Simulation summary

## CaMgGa3 (I-4m2, no. 119)
GGA-PBEsol results
remark: without LO-TO splitting
highest optical phonon frequency at Γ: 263 1/cm

## Rb2LiIrBr6 (P-3m1, no. 164)
HSE06 hybrid DFT results
remark: without LO-TO splitting
highest optical phonon frequency at Γ: 260 1/cm

## L12 Pd3Ag, ε_biax = -2.25% in the (001) plane, all other strains zero
r2SCAN meta-GGA results
remark: without LO-TO splitting
highest optical phonon frequency at Γ: 234 1/cm

## ordered GaP0.8Sb0.2 (I-4m2, no. 119), in the In5P4Sb lattice
PET-OMAD-S (machine-learned potential) results
remark: without LO-TO splitting
highest optical phonon frequency at Γ: 285 1/cm

## Mg3NF3 (Pm-3m)
GGA-PBEsol results
remark: without LO-TO splitting
highest optical phonon frequency at Γ: 586 1/cm

## Mg2CoZn2In (C2/m, no. 12)
GGA-PBEsol results
remark: without LO-TO splitting
highest optical phonon frequency at Γ: 289 1/cm

## LaScIn2O6 (R-3, no. 148)
GGA-PBEsol results
remark: without LO-TO splitting
highest optical phonon frequency at Γ: 581 1/cm

## Nb2WMo4 (R3m, no. 160)
GGA-PBEsol results
remark: without LO-TO splitting
highest optical phonon frequency at Γ: 251 1/cm

## CaMgSe2 (R-3m, no. 166)
r2SCAN meta-GGA results
remark: without LO-TO splitting
highest optical phonon frequency at Γ: 290 1/cm

## PtSb2 (Pnnm, no. 58)
HSE06 hybrid DFT results
remark: without LO-TO splitting
highest optical phonon frequency at Γ: 211 1/cm
experiment: PtSb2 (Pa-3): highest zone-centre phonon 202 cm⁻¹ (single crystal, 295 K, far-infrared reflectivity)

## Nb (Fddd, no. 70), at 9 GPa
MEAM (force field) results
remark: doubtful: it relaxed to a cell whose proportions differ from the given one's by over 8%; without LO-TO splitting
highest optical phonon frequency at Γ: 119 1/cm

## TiSnTe4 (P3m1, no. 156), -0.75% (0001) biaxial strain
r2SCAN+rVV10 results
remark: without LO-TO splitting
highest optical phonon frequency at Γ: 239 1/cm

## VCo3Al2 (P4/mmm, no. 123), uniaxial strain ε = +1.2% along [001]
r2SCAN meta-GGA results
remark: doubtful: the cells may be in different spin or electronic states, so their differences needn't come from the stated change; without LO-TO splitting
highest optical phonon frequency at Γ: 378 1/cm

## TiFeIrZn (F-43m, no. 216)
r2SCAN meta-GGA results
remark: doubtful: the result may have an error that comes from the set-up or the analysis; without LO-TO splitting
highest optical phonon frequency at Γ: 216 1/cm

## NaTlCdS2 (C2/m, no. 12)
GGA-PBEsol results
remark: without LO-TO splitting
highest optical phonon frequency at Γ: 252 1/cm

## BaTe (Pm-3m, no. 221), at 6 GPa
r2SCAN meta-GGA results
remark: without LO-TO splitting
highest optical phonon frequency at Γ: 100 1/cm

## ZnHgSn2O6 (R3, no. 146)
r2SCAN meta-GGA results
remark: without LO-TO splitting
highest optical phonon frequency at Γ: 701 1/cm

## FeCo4Ni (P3m1, no. 156)
SevenNet-l3i5 (machine-learned potential) results
remark: without LO-TO splitting
highest optical phonon frequency at Γ: 394 1/cm

## KInS (P2_1/m, no. 11), +3% (001) biaxial strain
r2SCAN meta-GGA results
remark: without LO-TO splitting
highest optical phonon frequency at Γ: 221 1/cm

## In3Ga3Sb2P4 (Cm, no. 8), ε_biax = +1.6% in the (001) plane, all other strains zero
GGA-PBEsol results
remark: without LO-TO splitting
highest optical phonon frequency at Γ: 326 1/cm

## hexagonal FeTe (P6_3/mmc, no. 194)
CHGNet 0.3.0 (machine-learned potential) results
remark: without LO-TO splitting
highest optical phonon frequency at Γ: 141 1/cm

## C54 NbSi2 (Fddd)
r2SCAN meta-GGA results
remark: without LO-TO splitting
highest optical phonon frequency at Γ: 416 1/cm

## ZrTiSe4 (P2/m)
r2SCAN+D3(BJ) results
remark: without LO-TO splitting
highest optical phonon frequency at Γ: 289 1/cm

## Ga2AlP2As (I-4m2, no. 119)
GGA-PBEsol results
remark: without LO-TO splitting
highest optical phonon frequency at Γ: 430 1/cm

## NbCoNiAl (F-43m, no. 216), uniaxial strain ε = -1% along [111]
r2SCAN meta-GGA results
remark: without LO-TO splitting
highest optical phonon frequency at Γ: 321 1/cm

## B3N2P (C222)
r2SCAN meta-GGA results
remark: without LO-TO splitting
highest optical phonon frequency at Γ: 1122 1/cm

## Cs2KRhH6 (Fm-3m, no. 225)
MACE-MPA-0 (machine-learned potential) results
remark: without LO-TO splitting
highest optical phonon frequency at Γ: 1779 1/cm

## Ga2Al2BP5 (R3m, no. 160)
PET-OMat-S (machine-learned potential) results
remark: without LO-TO splitting
highest optical phonon frequency at Γ: 713 1/cm

## Pd5Ge (C2/m)
GGA-PBEsol results
remark: without LO-TO splitting
highest optical phonon frequency at Γ: 245 1/cm

## Cs3PS3 (R3m), +1.5% uniaxial strain along [1-100]
GGA-PBEsol results
remark: without LO-TO splitting
highest optical phonon frequency at Γ: 440 1/cm

## ThNI (P4/nmm)
HSE06+D3(BJ) results
remark: without LO-TO splitting
highest optical phonon frequency at Γ: 584 1/cm

## RbVCl6 (C2/m, no. 12)
r2SCAN meta-GGA results
remark: without LO-TO splitting
highest optical phonon frequency at Γ: 348 1/cm